First-principles data

Ca4Bi2O in I4/mmm by WC => calculated smallest direct gap 1.079 eV
V6Cu3Ag in Amm2 by LDA (remark: doubtful: it includes the strain energy of another functional's geometry) => E_form 0.09 eV per atom
Rb1 Rh1 Te2 in #164, lattice parameters set to KRhTe2 values by TASK => calculated bandgap energy 1.18 eV
Co4 Ga1 Lu1 in #216 by mBEEF => DOS near EF (about ±0.2 eV) 1.046 states/eV per atom, spin polarization around the Fermi energy -52.14 %, highest spin moment of any atom 1.330 μ_B
MgTe in P42/mnm by GGA-PBEsol => cell volume per atom 34.9 A^3/atom; vs measured: MgTe (P63mc): volume = 33.00 Å³/atom (diffraction)
ordered Cd0.4Hg0.4Zn0.2S in #44 by LAK => calculated bandgap energy 1.06 eV
Au1 Cu1 in #141 by OFR2 => DOS near EF (about ±0.2 eV) 0.287 states/eV per atom, average electron speed at the Fermi level 11.21 10⁵ m/s
Ga4 Mn1 in #229, P = 8 GPa by r²SCAN => a-axis lattice constant 5.434 angstrom, density ρ 6.910 g/cm³, mean nearest-neighbor separation 2.353 angstrom, minimum first-shell distance around Ga 2.353 angstrom, longest Ga bond length in the first coordination shell 2.353 angstrom, relative volume change -7.239 %; vs measured: Ga4 Mn1 (cubic PtHg4 type, Im-3m) at ambient pressure: a = 5.596 Å (300 K, powder X-ray diffraction)